Calculated properties

Crystal; Space group; Case; measured; Method; Remark; Average volume per atom [A^3/atom]
CaCS3; R-3c; -; -; MACE-MPA-0 (machine-learned potential); doubtful: it relaxed to a cell whose proportions differ from the given one's by over 8%; 23.1
cooperite (PtS); -; -; volume 18.36 Å³/atom (diffraction); DFT-r2SCAN; -; 18.7
Al; -; external pressure of 6 GPa; Al (Fm-3m) at ambient pressure: volume 16.60 Å³/atom (diffraction); PET-OMAD-S (machine-learned potential); -; 15.2
wurtzite CdSe; P63mc; at 2 GPa; CdSe (P63mc) at ambient pressure: volume 28.05 Å³/atom (diffraction); DFT (LDA); -; 26.7
B1 BaS; -; -; volume 32.58 Å³/atom (diffraction); DFT-PBE; -; 33.5
hcp Cd; P6_3/mmc, #194; -; volume 21.59 Å³/atom (diffraction); PBE+D3; -; 21.7
β-AgI; -; external pressure of 1 GPa; AgI (P63mc) at ambient pressure: volume 34.03 Å³/atom (diffraction); PBEsol+D3; -; 31.5
orthorhombic RuTe2; -; -; volume 22.66 Å³/atom (diffraction); DFT-PBEsol; -; 22.8
Cu3Au-type Cu3Pt; -; uniaxially strained by +1.2% along [001]; -; MEAM (force field); -; 12.7
cubic diamond (C); -; external pressure of 9 GPa; C (Fd-3m) at ambient pressure: volume 5.67 Å³/atom (313 K, diffraction); PBE+D3(BJ); -; 5.5
trigonal RhRu intermetallic; P3m1, #156; -; -; DFT-PBEsol; -; 13.4
cubic VCr intermetallic; Pm-3m, #221; -; -; DFT-PBEsol; -; 11.9
Na3As-type Na3Sb; -; -; volume 29.48 Å³/atom (diffraction); DFT (LDA); -; 27.2
γ-H2V; -; -; volume 6.49 Å³/atom (diffraction); DFT (LDA); -; 5.9
wurtzite GaP; P6_3mc, #186; -; GaP (F-43m): volume 20.24 Å³/atom (diffraction); DFT (LDA); -; 20.1
tetragonal H2Zr; -; external pressure of 5 GPa; H2Zr (I4/mmm) at ambient pressure: volume 9.09 Å³/atom (diffraction); DFT-r2SCAN; -; 8.8